According to HSEsol+SOC, Hf2TaW2N5 (hafnium tantalum tungsten nitride) [P3m1, #156] has a computed Eg of 0.00 eV.
According to DFT (LDA), TlMgYCl6 (thallium magnesium yttrium chloride) [P312, #149] has a mh* (harmonic average over directions) of 0.881 m0.
According to rVV10, the Pd-Tl compound Pd2Tl3 [P-3m1, #164] has a density of states within about 0.2 eV of the Fermi energy of 0.338 states/eV per atom.
At the DFT-PBEsol level, PtAu5 [Cmmm] (-1.2% biaxial strain in the (100) plane) shows a density of states within about 0.2 eV of the Fermi energy of 0.310 states/eV per atom, a strain energy Es of 2.056 meV/atom and an average in-plane normal stress (+ tensile, − compressive) of -1.881 GPa.
According to sX-LDA, monoclinic strontium carbide has a computed minimum direct band gap of 3.381 eV.
At the mBJ level, Mg3ZnO4 (magnesium zinc oxide) [P3m1, #156] (uniaxial strain ε = +1% along [0001]) shows a computed minimum direct band gap of 3.868 eV.
Experiment gives Cd0.25Zn0.75S (alloy, P63mc) a band gap of 3.2 eV (film, optical absorption). At the r2SCAN+D3(BJ)-ATM level, Zn3CdS4 [P-43m] shows a computed Eg of 2.34 eV.
According to DFT-PBEsol, Ag3AlGa2O6 (silver aluminum gallium oxide) [C2/m, #12] has a formation energy per atom of -1.41 eV/atom.
At the DFT-PBEsol level, YNiSi [P-6m2] (on the lattice of YAuSi) shows a magnetic moment of 0.00 μ_B/atom.
At the DFT-HSE06 level, Cu2S3 (copper sulfide) [Fdd2, #43] (with the lattice vectors of Ag2S3) (remark: doubtful: it relaxed to a cell whose proportions differ from the given one's by over 8%) shows a computed Eg of 2.10 eV.
When CdZnSe2 (alloy, F-43m) is measured, the band gap is 2.1 eV (experimental value quoted from Adachi's 2009 compilation). At the HSE03 level, CdZnSe2 (cadmium zinc selenide) [Pmn2_1, #31] shows a computed Eg of 1.64 eV.
According to PET-OMat-S (machine-learned potential), AlB7P8 [P3m1, #156] has a vL (polycrystal) of 10.14 km/s, a polycrystalline transverse sound velocity of 6.463 km/s and a Debye temperature ΘD from the average sound velocity of 903.5 K.
When unstrained ZnS (F-43m) is measured, the highest zone-centre phonon is 277 cm⁻¹ (Raman scattering at room temperature). According to DFT-HSE06, ZnS [P3m1] (+1% biaxial strain in the (10-10) plane) (remark: without LO-TO splitting) has a highest optical phonon frequency at Γ of 339 cm^-1.
At the DFT-PBEsol level, Hf3NbAl2C2 (hafnium niobium aluminum carbide) [P3m1, #156] shows a bulk elastic modulus of 154 GPa.
At the r2SCAN+D3(BJ) level, BaLaAl2Ge2 [P-3m1] (remark: doubtful: it includes the strain energy of another functional's geometry) shows a formation energy per atom of -0.67 eV/atom.
According to rVV10, Heusler MgPd2In (with the lattice vectors of TiPd2In) has a lowest q = 0 optical phonon frequency ν_opt (minus sign if imaginary) of 108.6 cm^-1.